Rb2PaAt6 (Fm-3m)
functional: r2SCAN+rVV10
mean atomic volume: 49.0 Å3/atom

TbTl2KBr6 (R3, no. 146)
functional: r2SCAN+rVV10 shifted to the HSE06 gap
RI at 589 nm (polarization ⊥ c): 1.96
RI at 589 nm (along c): 1.92

Ir3RuZr2Si4 (P-4m2, no. 115)
functional: r2SCAN meta-GGA
Im ε_inter at ħω = 3 eV: 16
Im ε_inter at ħω = 5 eV: 10

PdTa2Ti5 (Fmm2, no. 42)
functional: r2SCAN meta-GGA
total spin magnetization with SOC: 0.27 μB per formula unit

Ir2Cu2Ca5O12 (P1, no. 1)
functional: r2SCAN+U
Cu-projected spin moment magnitude from a calculation with spin-orbit coupling: 0.64 μB
Ir-projected spin moment magnitude from a calculation with spin-orbit coupling: 0.70 μB
total spin magnetization with SOC: 0.12 μB per formula unit

CsZn5Cl11 (C2/m)
functional: r2SCAN+rVV10
density of states effective mass for electrons: 0.43 m₀
300 K effective density of conduction-band states NC: 7.1e+18 cm⁻³
CB1–CB2 separation: 0.81 eV
hole mass: 2.0 m₀
hole density-of-states effective mass: 3.6 m₀
VB effective density of states at 300 K: 1.7e+20 cm⁻³

CrN (F-43m)
functional: r2SCAN meta-GGA
mean atomic volume: 10.6 Å3/atom
experiment: CrN (Fm-3m): volume 8.92 Å³/atom (diffraction)

AgZnPO4 (P21)
functional: r2SCAN meta-GGA
formation enthalpy: -1.79 eV/atom

Bi2AcNa3Te6 (C2/m, no. 12)
functional: r2SCAN+rVV10
average QTAIM atomic volume of Na: 10.4 Å3
average QTAIM atomic volume of Bi: 26.5 Å3
average QTAIM atomic volume of Ac: 27.3 Å3
average QTAIM atomic volume of Te: 48.7 Å3

NbMnSr2O6 (I4/mmm, no. 139)
functional: r2SCAN+U shifted to the HSE06 gap
RI (long-wavelength limit): 2.12
high-frequency dielectric constant ε∞: 4.49
refractive index at 589 nm: 2.19
Δn(λ → ∞): 0.117
Δn at 589 nm: 0.153
threshold energy for direct absorption of 1 per micrometer: 2.82 eV

Zr6TiZn5 (Cmmm)
functional: r2SCAN meta-GGA
electric field gradient Vzz at Ti: 0.45 ×10²¹ V/m²
η of the EFG at Ti: 0.15
abs(CQ) for Ti: 2.68 MHz
highest Ti NQR frequency: 0.574 MHz

Ni12CrSi3 (P4/mmm, no. 123)
functional: r2SCAN meta-GGA
electric field gradient Vzz at Cr: 2.17 ×10²¹ V/m²
η of the EFG at Cr: 0.00
abs(CQ) for Cr: 7.87 MHz
highest Cr NQR frequency: 3.94 MHz

PuNi2K2S4 (C2/m, no. 12)
functional: r2SCAN meta-GGA
electric field gradient Vzz at K: -1.20 ×10²¹ V/m²
η of the EFG at K: 0.28
abs(CQ) for K: 1.75 MHz
highest K NQR frequency: 0.885 MHz
electric field gradient Vzz at Ni: 4.34 ×10²¹ V/m²
η of the EFG at Ni: 0.14

AgBaP (I4_1md, no. 109)
functional: r2SCAN+rVV10
electric field gradient Vzz at P: -5.71 ×10²¹ V/m²
η of the EFG at P: 0.02

WMg2B6 (P6/mmm, no. 191)
functional: r2SCAN meta-GGA
resistivity × MFP, worst axis: 38.9 ×10⁻¹⁶ Ω m²

VNb4MgO12 (P1, no. 1)
functional: HSE06 hybrid DFT
magnitude of the largest V magnetic moment within atomic spheres: 2.04 μB